Computed values

RhMnP (space group P-62m) by SevenNet-l3i5 (machine-learned potential) => E_form -0.53 eV per atom
Cu₄IrTi (space group F-43m) by DFT (r2SCAN) => mean atomic volume 12.4 A^3/atom
Si₂SO₃ (space group C2), 54% unlike-species pairs, C2 ordering by GW (G0W0@HSE06) => calculated band-gap energy 7.86 eV
RhAuSe₂ (space group P6₃/mmc), +6.75% shear, axes [0001] and [11-20] by mBEEF => elastic strain energy 5.270 meV/atom, stress in shear 1.134 GPa
IrRhCoCu (space group P3m1) by SevenNet-l3i5 (machine-learned potential) => single-crystal elastic constant C44 34.60 GPa, polycrystalline Poisson's ratio ν (Hill average) 0.372, longitudinal wave speed c_L in a polycrystal 4.520 km s⁻¹, transverse acoustic velocity v_T in polycrystalline form 2.039 km s⁻¹, elastic Debye temperature θ_D 290.4 K
Ti₂Ba₃O₇ (space group Imm2), -2% (010) biaxial strain by DFT (r2SCAN) (remark: doubtful) => directionally averaged hole effective mass (harmonic mean) 1.383 m_e
Cd₂BeSe₂Te (space group P3m1) by DFT (PBEsol) => effective mass of electrons 0.10 m_e
LiTiRhGe (space group F-43m) by DFT (r2SCAN) => isotropic shear modulus μ (Hill approximation) 75.52 GPa, E_VRH 194.9 GPa, single-crystal elastic constant C11 208.9 GPa, single-crystal elastic constant C12 128.3 GPa, single-crystal elastic constant C44 114.9 GPa
Mn2Cr3GaS8 (space group R-3m) by DFT (r2SCAN) (remark: not the ground state) => isotropic shear modulus μ (Hill approximation) 37.00 GPa, E_VRH 97.57 GPa, single-crystal elastic constant C11 145.6 GPa, single-crystal elastic constant C12 64.71 GPa, single-crystal elastic constant C13 57.64 GPa, single-crystal elastic constant C33 155.1 GPa
BiIn₂Se (space group Imma) by DFT (PBEsol) => transverse acoustic velocity v_T in polycrystalline form 1.460 km s⁻¹, elastic Debye temperature θ_D 162.7 K
MoNbTe₄ (space group Amm2), [100] axis strained by +1.6%, remaining dimensions unchanged by hybrid DFT (HSE06) => D(E) averaged from about 0.2 eV below to about 0.2 eV above E_F 0.350 states/eV per atom
Cr₃Fe₂O₁₂ (space group P2₁/c), at the lattice parameters of Fe₂Se₃O₁₂ by DFT (PBEsol) => lowest zone-centre optic mode frequency (negative when imaginary) 55.81 cm⁻¹
PtSrO₃ (space group P6₃22), at the lattice parameters of CaPtO₃ by evGW0@r2SCAN => calculated band-gap energy 4.66 eV
Ga₃In₂N₂Sb₃ (space group R3m) by PET-MAD-S 1.6 (machine-learned potential) (remark: without LO-TO splitting) => highest optical phonon frequency at Γ 597 cm⁻¹
C₂₂H₁₉NOSe (space group P1), at a pressure of 3 GPa by HSE06+D3(BJ) => calculated minimum vertical band gap 3.024 eV
AuFe₄Mo (space group F-43m) by PBEsol+DMFT => largest long-lived d-shell local moment in the paramagnetic state 1.160 μB, highest instantaneous on-site magnetic moment of the d electrons 2.073 μB, mass enhancement m*/m 2.729
beta-Nb₂C, at a pressure of 9 GPa by DFT (r2SCAN) => mean atomic volume 13.6 A^3/atom
UTi2O6 (space group C2/m) by OFR2 (remark: doubtful: it includes the strain energy of another functional's geometry) => E_form -3.26 eV per atom; vs measured: formation enthalpy = -2978 kJ/mol (for the composition U₀.₉₇Ti₂.₀₃O₆, at 298 K, by oxide melt solution calorimetry)
Ru₃CuW (space group Cm) by PET-OMat-S (machine-learned potential) => lowest zone-centre optic mode frequency (negative when imaginary) 125.4 cm⁻¹
C₄H₂N₂O₄ (space group P2₁/c), at a pressure of 3 GPa by SevenNet-0+D3(BJ) (machine-learned potential) => mean atomic volume 9.0 A^3/atom; vs measured: C4H2N2O4 (P21/c) at ambient pressure: volume = 10.12 Å³/atom (293 K, diffraction)
MnCu₂SbS₄ (space group Fmm2), 120° spin spiral by hybrid DFT (HSE06) => calculated band-gap energy 0.00 eV
Cu₆IrNi (space group P4/mmm), -1% (001) biaxial strain by DFT (r2SCAN) => lattice parameter along the a axis 5.108 Å, c-axis lattice parameter 3.601 Å, mass per unit volume 11.17 g/cm^3, mean distance to the closest neighbouring atom 2.516 Å, shortest bond length from Ni to its first coordination sphere 2.518 Å, longest center-to-vertex distance in the Ni coordination polyhedron 2.554 Å
famatinite-type GaIn₃As₄ (space group I-42m), -1.5% strain applied along the [001] axis by hybrid DFT (HSE06) => calculated minimum vertical band gap 0.542 eV; vs measured: unstrained In0.75Ga0.25As (alloy, F-43m): band gap = 0.57 eV (12 K, band-to-band photoluminescence peak)
C₂₈H₁₄O₆ (space group P2₁/c), at a pressure of 8 GPa by DFT (LDA) => directionally averaged hole effective mass (harmonic mean) 1.347 m_e
Ca2MgCo2 (space group Immm), on the lattice of Ca2MgRh2 by hybrid DFT (HSE06) => calculated band-gap energy 0.00 eV
Sn₂Co₃ (space group P4/mmm) by optPBE-vdW (remark: doubtful) => D(E) averaged from about 0.2 eV below to about 0.2 eV above E_F 1.167 states/eV per atom, spin polarization around the Fermi energy -56.35 %
Zn₂MgBa (space group R3m), +1% strain applied along the [0001] axis by DFT (PBEsol) => mean atomic volume 26.6 A^3/atom
NbCaBa₂S₆ (space group C2/m) by DFT (PBEsol) => D(E) averaged from about 0.2 eV below to about 0.2 eV above E_F 0.552 states/eV per atom
infinite-layer SrCuO2 (space group P4/mmm) by optB88-vdW => E_form -2.06 eV per atom
beta-KrF2 (space group P42/mnm), at 1 GPa by rev-vdW-DF2 (remark: doubtful) => effective mass of electrons 1.02 m_e
La₂MgPbO₅ (space group Immm) by hybrid DFT (HSE06) => calculated band-gap energy 2.83 eV
CoPbF₄ (space group C2/m) by optPBE-vdW => mean atomic volume 15.7 A^3/atom